First-principles data

| Compound | Space group | System | Functional | Remark | Result | experimental value |
|---|---|---|---|---|---|---|
| trigonal In5AlP4As2 | P3m1, #156 | - | r²SCAN | - | computed smallest valence-to-conduction band gap at the same k-point 0.750 eV | - |
| tetragonal Rb2Sc2F4Br3Cl | I4mm, #107 | under biaxial strain of -4.5% in the (001) plane | DD-RSH-CAM | - | computed smallest valence-to-conduction band gap at the same k-point 7.716 eV | - |
| antifluorite magnesium silicide | - | uniaxial strain ε = -3.6% along [001] | r2SCANh | - | computed smallest valence-to-conduction band gap at the same k-point 2.792 eV | unstrained Mg2Si (Fm-3m): smallest direct gap 2.17 eV (roughly, at 77 K, by reflectivity) |
| trigonal SrCaS2O8 | P-3m1, #164 | - | r2SCAN+rVV10 | - | computed smallest valence-to-conduction band gap at the same k-point 5.832 eV | - |
| rocksalt barium oxide | - | uniaxial strain ε = +0.8% along [001] | DSH | - | computed smallest valence-to-conduction band gap at the same k-point 4.599 eV | unstrained BaO (NaCl type, Fm-3m): smallest direct gap 3.98 eV (single crystal, 2 K, direct gap at X point) |
| tetragonal Sr2HfSe4 | I4/mmm, #139 | - | HSE12 | - | computed smallest valence-to-conduction band gap at the same k-point 1.488 eV | - |
| trigonal Cs2LiInCl6 | P-3m1, #164 | uniaxial strain ε = +0.75% along [1-100] | DD-r2SCANH+SOC | - | computed smallest valence-to-conduction band gap at the same k-point 7.175 eV | - |
| tetragonal CaMgO2 (calcium magnesium oxide) | P4/nmm, #129 | - | r2SCAN+rVV10 | - | computed smallest valence-to-conduction band gap at the same k-point 3.779 eV | - |
| monoclinic Sb6S3Se2Te4 | Cm, #8 | - | DFT-LDA | doubtful: the gap is so narrow that the bands may be crossed or inverted | computed smallest valence-to-conduction band gap at the same k-point 0.131 eV | - |
| orthorhombic ScSbO4 | Cmmm, #65 | uniaxial strain ε = +0.8% along [010] | LMBJ | - | computed smallest valence-to-conduction band gap at the same k-point 3.442 eV | - |
| monoclinic CdHgSTe | Cm, #8 | sheared by +3.6% between the [010] and [001] axes | r²SCAN | - | computed smallest valence-to-conduction band gap at the same k-point 0.209 eV | - |
| tetragonal Pb2TiHfO6 | P4mm, #99 | - | mBEEF | doubtful: it relaxed to a cell whose proportions differ from the given one's by over 8% | computed smallest valence-to-conduction band gap at the same k-point 3.248 eV | - |
| trigonal Y4Sb2S3 | P-3m1, #164 | using the Bi4Sb2S3 cell parameters | r2SCAN+rVV10 | doubtful: the gap is so narrow that the bands may be crossed or inverted | computed smallest valence-to-conduction band gap at the same k-point 1.012 eV | - |
| SrAg2PbCl6 | R-3 | +1.5% uniaxial strain along [1-100] | r2SCAN+rVV10 | - | computed smallest valence-to-conduction band gap at the same k-point 3.854 eV | - |
| orthorhombic InGaSb2 | Pmn21, #31 | - | HSE | - | computed smallest valence-to-conduction band gap at the same k-point 0.322 eV | Ga0.5In0.5Sb (alloy, F-43m): band gap 0.43 eV |
| IrPS | P213 | - | evGW0@r2SCAN | - | computed smallest valence-to-conduction band gap at the same k-point 3.150 eV | - |
| sinoite (disilicon dinitride oxide) | - | sheared by +1.12% between the [001] and [100] axes | MS-PBEl | - | computed smallest valence-to-conduction band gap at the same k-point 5.543 eV | - |
| triclinic Mg5HgS2Se2Te2 | P1, #1 | - | HSE | - | computed smallest valence-to-conduction band gap at the same k-point 2.279 eV | - |
| Y2SSe2 | C2/m | on the lattice of Sc2SSe2 | GGA-PBEsol | - | computed smallest valence-to-conduction band gap at the same k-point 0.891 eV | - |
| rhombohedral Ag2SrSnCl6 | R3, #146 | - | PBE0 | - | computed smallest valence-to-conduction band gap at the same k-point 5.253 eV; Hill shear modulus 6.12 GPa; Young's modulus (Voigt–Reuss–Hill average) 16.92 GPa; elastic stiffness c11 34.70 GPa; elastic stiffness c12 22.85 GPa; elastic stiffness c13 19.36 GPa | - |
| tetragonal Be2SnSiAs4 | I-4, #82 | under biaxial strain of -1.6% in the (110) plane | GGA-PBEsol | - | computed smallest valence-to-conduction band gap at the same k-point 0.722 eV | - |
| CaZrHf2O7 | C2 | +2% biaxial strain in the (001) plane | r2SCAN+rVV10 | - | computed smallest valence-to-conduction band gap at the same k-point 5.005 eV | - |
| γ-indium monoselenide | - | - | r2SCAN+D4 | - | computed smallest valence-to-conduction band gap at the same k-point 0.819 eV | smallest direct gap 1.35 eV (rhombohedral) |
| Cd2Al2S2Se3 | P-3m1 | - | HSEsol | - | computed smallest valence-to-conduction band gap at the same k-point 1.509 eV | - |
| cubic double perovskite strontium aluminum niobate | - | under biaxial strain of -1% in the (110) plane | HLE17 | - | computed smallest valence-to-conduction band gap at the same k-point 3.180 eV | - |
| Pb3GeS4 | R-3m | on the lattice of Pb3SnS4 | BEEF-vdW | - | computed smallest valence-to-conduction band gap at the same k-point 0.698 eV | - |
| monoclinic HfZrTi2Ni4Ge4 | Pm, #6 | sheared by +3.38% between the [010] and [001] axes | HSE | - | computed smallest valence-to-conduction band gap at the same k-point 0.696 eV; strain-induced change in total energy 5.197 meV atom⁻¹; shearing stress (τ) 3.148 GPa | - |
| rhombohedral AlBN2 | R3m, #160 | uniaxial strain ε = -0.8% along [0001] | M11 | - | computed smallest valence-to-conduction band gap at the same k-point 10.75 eV | - |
| LiSr2O6I | R-3 | - | MN15 | - | computed smallest valence-to-conduction band gap at the same k-point 6.567 eV | - |
| tetragonal LuSc3S4F4 | I4mm, #107 | - | OFR2 | - | computed smallest valence-to-conduction band gap at the same k-point 0.961 eV | - |
| Cd2Sn2As2BiSb | C2 | +1.2% uniaxial strain along [100] | HSE | doubtful: the gap is so narrow that the bands may be crossed or inverted | computed smallest valence-to-conduction band gap at the same k-point 0.109 eV | - |
| trigonal Rb2La2SSe3 | P3m1, #156 | using the Cs2La2SSe3 cell parameters | evGW0@r2SCAN | - | computed smallest valence-to-conduction band gap at the same k-point 4.181 eV | - |